At the PBE level, HfTiO4 (hafnium titanate) [P2/c, #13] (uniaxial strain ε = -0.5% along [001]) shows a cell volume per atom of 11 Å3/atom.

At the PBEsol level, Zn2ZrGeO6 [R3, #146] shows a cell volume per atom of 11 Å3/atom.

At the LDA level, RhCo5Al6 [P4/mmm, #123] shows a cell volume per atom of 11 Å3/atom.

At the PET-MAD-S 1.6 (machine-learned potential) level, BaSrTi2O6 (BST50) [Amm2, #38] ((001)-plane biaxial strain: +3%) shows a cell volume per atom of 13 Å3/atom.

According to PBEsol, orthorhombic lanthanum scandate [Pnma, #62] ((001)-plane biaxial strain: +2%) has a cell volume per atom of 13 Å3/atom. In experiments on unstrained LaScO3 (Pnma), the volume is 13.31 Å³/atom (diffraction).

According to PET-MAD-S 1.6 (machine-learned potential), rock-salt ScN [Fm-3m] (+1% biaxial strain in the (111) plane) has a cell volume per atom of 11 Å3/atom. Measurements on unstrained ScN (Fm-3m) find a volume of 10.94 Å³/atom (diffraction).

According to PBE, TiBi2S6 [Fdd2] (-1.5% biaxial strain in the (001) plane) has a cell volume per atom of 35 Å3/atom.

According to PBE+U, LiCrIrO4 [P4322, #95] has a cell volume per atom of 11 Å3/atom.

According to PET-OMat-S (machine-learned potential), CuF2 [P42/mnm] has a cell volume per atom of 12 Å3/atom. Measurements on CuF2 (P21/c) find a volume of 11.45 Å³/atom (diffraction).

According to PBEsol, Ru2Si [Pnma, #62] has a cell volume per atom of 13 Å3/atom.

At the PET-OMat-S (machine-learned potential) level, CaAgCoAs2 [I-4m2] (-2.25% biaxial strain in the (110) plane) (remark: not the ground state) shows a cell volume per atom of 19 Å3/atom.

At the vdW-DF-C09 level, Na4AsBr [I4/mmm, #139] shows a cell volume per atom of 28 Å3/atom.

According to CHGNet 0.3.0 (machine-learned potential), wurtzite CdS [P63mc] (+2.4% biaxial strain in the (11-20) plane) has a cell volume per atom of 27 Å3/atom. As measured, unstrained CdS (P63mc) has a volume of 25.12 Å³/atom (diffraction).

At the MACE-MPA-0 (machine-learned potential) level, Fe2CoPdNi4 [C2/m, #12] shows a cell volume per atom of 12 Å3/atom.

At the PBEsol level, ZrSiC2 [R3m] (at 5 GPa) shows a cell volume per atom of 13 Å3/atom.

At the PBE+U level, Nd8Co4O17 [C2, #5] shows a cell volume per atom of 13 Å3/atom.

At the PET-OMat-S+D3(BJ) (machine-learned potential) level, alpha-LiAlO2 [R-3m] (-0.5% uniaxial strain along [0001]) shows a cell volume per atom of 8 Å3/atom. Measurements on unstrained LiAlO2 (P41212) find a volume of 10.52 Å³/atom (diffraction).

At the PET-OMAD-S (machine-learned potential) level, In3AlP3As [P1, #1] shows a cell volume per atom of 25 Å3/atom.

According to PBE, Cd2Zn5O7 [R3m, #160] has a cell volume per atom of 14 Å3/atom.

At the MACE-MPA-0 (machine-learned potential) level, orthorhombic magnesium silicon nitride [Pna21, #33] shows a cell volume per atom of 11 Å3/atom.

According to PET-OMAD-S+D3(BJ) (machine-learned potential), CuInW2O8 [P2, #3] (uniaxial strain ε = -1% along [001]) has a cell volume per atom of 11 Å3/atom. Measurements on unstrained CuInW2O8 (C2/c) find a volume of 11.68 Å³/atom (diffraction).

According to PBE, Lu2ScNi2 [P4/mbm, #127] has a cell volume per atom of 20 Å3/atom.

According to PBEsol, HfNiZn5 [P4/mmm, #123] has a cell volume per atom of 15 Å3/atom.

At the PBE level, In3GaAs4 [Amm2] (at 4 GPa) shows a cell volume per atom of 26 Å3/atom.

According to PBE+D3(BJ), VMoSe2Te2 [P3m1, #156] has a cell volume per atom of 22 Å3/atom.

According to LAK, Ge2Si3 [R-3m] (+4.5% biaxial strain in the (11-20) plane) has a cell volume per atom of 23 Å3/atom.

According to PBE+SOC, rock-salt mercury telluride [Fm-3m, #225] has a cell volume per atom of 28 Å3/atom. Experiment gives HgTe (F-43m) a volume of 33.85 Å³/atom (diffraction).

According to r2SCAN, Ti2W3 [Fmmm] (-2.25% biaxial strain in the (010) plane) has a cell volume per atom of 16 Å3/atom.

At the r²SCAN+rVV10 level, MgCdCu2O4 [P4mm, #99] (at p = 5 GPa) shows a cell volume per atom of 11 Å3/atom.

At the PBEsol level, cubic K2SnBr6 [Fm-3m] shows a cell volume per atom of 32 Å3/atom.

According to PBE+D3(BJ), Bi2Sb2Se3Te3 [Cm] has a cell volume per atom of 30 Å3/atom.

According to PBEsol, In2Ga3AlSb6 [Pmm2, #25] ((100)-plane biaxial strain: +1.2%) has a cell volume per atom of 31 Å3/atom.